Calculated properties

Ni5Al2 (R-3m, No. 166) by r2SCAN (remark: without LO-TO splitting) => highest zone-center phonon 371 cm-1
ordered AlP0.2Sb0.8 (R3m, No. 160) by PET-OMAD-S+D3(BJ) (machine-learned potential) (remark: without LO-TO splitting) => highest zone-center phonon 424 cm-1
CdHg2Zn2Te5 (R3m), on the lattice of MgHg2Zn2Te5 by PET-MAD-S 1.6 (machine-learned potential) (remark: without LO-TO splitting) => highest zone-center phonon 190 cm-1
α-quartz SiO2 (P3221), +1.5% uniaxial strain along [0001] by r2SCAN (remark: without LO-TO splitting) => highest zone-center phonon 1166 cm-1 [lab value: unstrained SiO2 (P3221): highest zone-centre phonon 1157 cm⁻¹ (1.5 K, infrared reflectivity fit)]